DFT results

## NbTeF2 (P4/mmm)
DFT-PBEsol results
remark: without LO-TO splitting
top optical phonon: 536 cm-1

## half-Heusler TiNiSi
DFT-PBE results
remark: without LO-TO splitting
top optical phonon: 329 cm-1

## beta-cristobalite SiO2 (Fd-3m, #227), +1% biaxial strain in the (111) plane, other dimensions held
non-SCC DFTB (tight binding) results
remark: without LO-TO splitting
top optical phonon: 1242 cm-1
experiment: unstrained SiO2 (P42/mnm): highest zone-centre phonon = 966.2 cm⁻¹ (Raman)

## Cl2 Cs1 K1 (R-3m, #166), at 2 GPa
DFT-PBEsol results
remark: without LO-TO splitting
top optical phonon: 163 cm-1